r²SCAN gives ordered Mg0.5Zn0.5Se0.5S0.5 (#9) an atomic volume of 22.7 A^3/atom.

MACE-MPA-0 (machine-learned potential) gives MnWPt10 (C2/m) (remark: not the ground state) an atomic volume of 15.5 A^3/atom.

r²SCAN gives BaPtZnIn (#160) (+0.75% [0001] uniaxial strain) an atomic volume of 26.8 A^3/atom.

r²SCAN predicts that TiSiN2O (#9) has an atomic volume of 14.1 A^3/atom.

PET-MAD-S 1.6+D3(BJ) (machine-learned potential) gives AsSCl (#156) an atomic volume of 22.3 A^3/atom.

OFR2 predicts that NbRuP (#216) has an atomic volume of 16.3 A^3/atom.

PBEsol predicts that lead tetrafluoride (#141) has an atomic volume of 13.5 A^3/atom. Experimentally, PbF4 (I4/mmm) has a volume of 14.48 Å³/atom (diffraction).

PBEsol gives Y4C2SSe (P-6m2) an atomic volume of 19.1 A^3/atom.

SevenNet-0 (machine-learned potential) predicts that LiMgBN2 (#119) has an atomic volume of 12.9 A^3/atom.

PBEsol predicts that MgSiP2O8 (C2/m) has an atomic volume of 10.1 A^3/atom.

r²SCAN predicts that Hf2Zr2CN3 (#47) has an atomic volume of 12.0 A^3/atom.

r²SCAN predicts that MgCuO2 (#67) has an atomic volume of 9.4 A^3/atom.